TiP (P6₃/mmc, hexagonal) / r²SCAN / room-temperature resistivity 27 micro-ohm cm
BeH₂ (P3₁21, trigonal) / LDA / calculated bandgap 6.4 eV
α-GeTe (R3m, rhombohedral), P = 3 GPa / PET-OMAD-S (machine-learned potential) (remark: without LO-TO splitting) / top zone-centre optical mode 55 cm⁻¹; vs observed: GeTe (rhombohedral, R3m) at ambient pressure: highest zone-centre phonon = 123 cm⁻¹ (A1 mode, Raman)
vacancy-ordered double perovskite Cs₂SnCl₆, +0.5% isotropic strain within the (001) plane / r²SCAN / E_strain -0.022 meV atom⁻¹ / mean biaxial stress (tension positive) 0.095 GPa
NaMgAs (P4/nmm, tetragonal), -1% isotropic strain within the (001) plane / LDA / directionally averaged hole effective mass (harmonic mean) 0.494 m_0 / E_strain 1.155 meV atom⁻¹ / mean biaxial stress (tension positive) -0.829 GPa
NbRuSb (F-43m, cubic), cell parameters taken from NbFeSb / PET-OMAD-S (machine-learned potential) (remark: without LO-TO splitting) / top zone-centre optical mode 283 cm⁻¹
In (I4/mmm, tetragonal), P = 0.5 GPa / PBE / atomic volume 27 A^3/atom; vs observed: In (I4/mmm) at ambient pressure: volume = 26.14 Å³/atom (diffraction)
B2 AlRu (Pm-3m) / r²SCAN / atomic volume 13 A^3/atom; vs observed: volume = 13.39 Å³/atom (diffraction)